DFT results

formula	space group	case	theory	remark	result	measured
CN3Zr4(11-20) slab	P-3m1	thickness t = 4.8 Å	DFT-r2SCAN	-	density of states within about 0.2 eV of the Fermi level 0.634 states/eV per atom	-
Hf2La2O5Se2	I4/mmm	-	r²SCAN+rVV10	-	formation energy -3.4 eV/atom	-
O6PtSrTe	P312	-	DFT-HSE06	-	calculated widest gap near the Fermi level 4.150 eV; calculated gap between filled and empty levels 4.150 eV	-
FeCo3	I4/mmm	(100) surface, 3.5 Å film	DFT-HSE06	-	calculated band gap 0.0 eV	-
Ca2RuGa3	P63/mmc	-	DFT-r2SCAN	-	density of states within about 0.4 eV of the Fermi level 0.518 states/eV per atom	-
Mg4NiRh(1 1 0) slab	P4/mmm	thickness t = 11.0 Å	DFT-r2SCAN	-	mean distance to the nearest neighbour 2.602 Å; distance between the film's outermost nuclei 9.046 Å; shortest distance between two atoms 2.465 Å	-
Au4TiZn3	P4/mmm	-	DFT-r2SCAN	-	lattice constant a 4.478 Å; lattice constant c 6.385 Å	-
α-Cu3O8V2	-	Ag_Cu (5-fold site), site fraction 1/6	PBEsol0	-	calculated gap between filled and empty levels 2.617 eV; net spin moment of the cell 4 μB; largest spin moment on one atom 0.744 μB	-
AuCu3-type Pb3U	Pm-3m	Pb_U[0], U-rich limit, 32-atom supercell	BLYP	not the ground state; doubtful: it includes the strain energy of another functional's geometry	formation energy -0.4 eV	-
Ga3NP2	I-4m2	(100) surface, 5.5 Å film	PBEsol+D3(BJ)	-	ionization energy 4.9 eV	-
ZrAuCu	I4mm	(100) surface, 5.1 Å film	MACE-MPA-0 (machine-learned potential)	-	surface energy 1.6 J/m2	-
Sn2Pt3S2Se8	P3m1	P substituting for S (next to 3 Pt), 1 in 6	r²SCAN+D3(BJ)	-	substitution energy 0.4 eV	-
S4SnTe	C2/m	2D sheet, number of layers: 2	HSE12	-	calculated smallest direct gap 1.769 eV	-
PSU	P4/nmm	Sb_S, 6.25% Sb doping	DFT-PBEsol	-	density of states within about 0.4 eV of the Fermi level 1.640 states/eV per atom; spin polarisation near the Fermi level 59.50 %; net spin moment of the cell 30.31 μB; largest spin moment on one atom 1.663 μB	-
CdGeSe4Tl2	I-42m	-	rVV10	-	calculated widest gap near the Fermi level 0.614 eV; calculated gap between filled and empty levels 0.614 eV	band gap 1.71 eV (tetragonal)
Sm2O3	P-3m1	-	HISS	doubtful: the run may have ended in a false, metastable or unconverged electronic or spin state	calculated band gap 0.0 eV	Sm2O3 (cubic bixbyite, Ia-3): band gap 4.81 eV (powder, diffuse reflectance)